DFT results

crystal  symmetry  system  lab value  theory  atomic volume [Å³/atom]
ZnP2  R3m  -1% biaxial strain in the (11-20) plane  unstrained ZnP2 (P41212): volume = 19.99 Å³/atom (diffraction)  BEEF-vdW  16.4